Compound & Space group & Functional & Remark & Result & experiment \\
\hline
Er$_{2}$Pt(0 1 1) surface & #62 & r2SCAN meta-GGA & - & specific surface energy 1.26 J m⁻² & - \\
BeNH & P4/nmm & r2SCAN+rVV10 & - & volume 7.1 Å³/atom & - \\
PdSe & R-3m & r2SCAN+rVV10 & - & volume 20.4 Å³/atom & PdSe (P42/mbc): volume = 19.50 Å³/atom (153 K, diffraction) \\
Mg-doped 4H-SiC (10^17 cm⁻³) grown at 1700 °C with an anion share of 1 & - & VASP (PBEsol) & in holes, at the solubility limit & common logarithm of the doping limit per cubic centimetre 15.49 & - \\
Si: silicon with 2 Cu and 1 Si added, structure 9d7587 & - & our DFT code (PBEsol) & - & E − E$_{initial}$ 0.75 eV & - \\
ZrO2: monoclinic ZrO2 with 1 Nb added, and 2 O and 1 Zr removed, in charge state +2, structure 24a4c6 & - & our DFT code (PBEsol) & - & E − E$_{initial}$ -0.53 eV & - \\
Na$_{2}$BeF$_{4}$ (sodium tetrafluoroberyllate) & #70 & r2SCAN meta-GGA & - & energy above the lowest-energy combination of other phases 6 meV atom⁻¹ & - \\
α-silver aluminate & - & r2SCAN meta-GGA & - & computed energy band gap 1.86 eV & band gap = 3.2 eV (3-layer polytype, powder, diffuse reflectance) \\